[DFT (r2SCAN)] YRu2Zn20 [Fd-3m]: calculated band gap = 0.00 eV [expt.: band gap = 0 eV (a metal, no gap)]
[DFT (r2SCAN)] ordered Mg0.5Zn1.5Rh [P21/m, monoclinic]: calculated band gap = 0.00 eV
[hybrid DFT (HSE06)] CeUBr2Cl4 [Pm]: calculated band gap = 2.66 eV
[hybrid DFT (HSE06)] Ti3AlN2 [P63/mmc, hexagonal]: calculated band gap = 0.00 eV
[hybrid DFT (HSE06)] In2Mn2TlCl7 [C2/m, monoclinic]: calculated band gap = 3.98 eV
[GW (G0W0 from r²SCAN)] ScY3O6 [Ia-3, cubic]: calculated band gap = 5.91 eV
[hybrid DFT (HSE06)] V2Se3 [C2/m, monoclinic]: calculated band gap = 0.31 eV
[hybrid DFT (HSE06)] VNbO4 [P2/c, monoclinic]: calculated band gap = 2.84 eV
[hybrid DFT (HSE06)] CdMo6Se8 [R-3]: calculated band gap = 0.00 eV
[hybrid DFT (HSE06)] YLaSb2O8 [I-4, tetragonal]: calculated band gap = 4.46 eV
[DFT (r2SCAN)] ordered Ti3Ga0.75Al0.25 [P4/mmm, tetragonal]: calculated band gap = 0.00 eV
[hybrid DFT (HSE06)] GaLaN [Cmcm, orthorhombic]: calculated band gap = 0.00 eV